Calculated properties

| crystal | space group | method | bulk elastic modulus [GPa] | expt. |
|---|---|---|---|---|
| monoclinic CaSi2O5 | - | HSEsol | 186 | bulk modulus = 178.2 GPa (titanite A2/a, isothermal, A2/a phase stable above about 0.2 GPa, K' fixed at 4, high-pressure X-ray diffraction) |
| B3 aluminum phosphide | - | PBE | 82 | bulk modulus = 95 GPa |
| alpha-zirconium | No. 194 | revPBE | 90 | bulk modulus = 91 GPa (hexagonal) |
| spinel-type potassium tetracyanomercurate | - | r²SCAN+rVV10 | 19 | - |
| γ-CuBr | F-43m | BEEF-vdW | 36 | bulk modulus = 36.6 GPa (powder, high-pressure neutron diffraction) |
| face-centered cubic gold | - | PET-MAD, Reuss's bound at 300 K, on a structure that the potential relaxed and DFT didn't | 114 | bulk modulus = 180 GPa (fcc) |
| YB6 | Pm-3m | r²SCAN0 | 185 | bulk modulus = 165.9 GPa (cubic CaB6-type, 300 K, synchrotron X-ray diffraction in diamond anvil cell) |
| tetragonal terbium tetraboride | No. 127 | PBE0 | 189 | bulk modulus = 176.1 GPa (powder, 295 K, diamond-cell XRD to 10 GPa) |
| α-tungsten | - | HSEsol | 350 | bulk modulus = 323.2 GPa (300 K) |
| stibnite antimony trisulfide | No. 62 | r²SCAN+rVV10 | 29 | bulk modulus = 27.2 GPa (300 K, synchrotron powder XRD) |
| K2Mg(CO3)2 | R-3m | LAK | 73 | bulk modulus = 57 GPa (single crystal, synchrotron single-crystal XRD in a diamond-anvil cell) |
| orthorhombic potassium sulfate | No. 62 | AM05 | 25 | - |
| orthorhombic titanium(III) oxychloride | No. 59 | r2SCAN | 30 | bulk modulus = 31 GPa (orthorhombic layered oxyhalide, ambient-pressure phase, 300 K, synchrotron x-ray powder diffraction) |
| calcite-type cadmium carbonate | - | revTPSS | 97 | bulk modulus = 97 GPa |
| δ′-LiAl3 | - | SCAN | 71 | - |
| cubic vanadium | No. 229 | vdW-DF3-opt2 | 191 | bulk modulus = 158 GPa |